DFT results

Crystal  Space group  Method  Average volume per atom [Å³/atom]  experimental value
Ag2HgSI2  Cmc2_1  r2SCAN+rVV10  30.7  volume 30.60 Å³/atom (diffraction)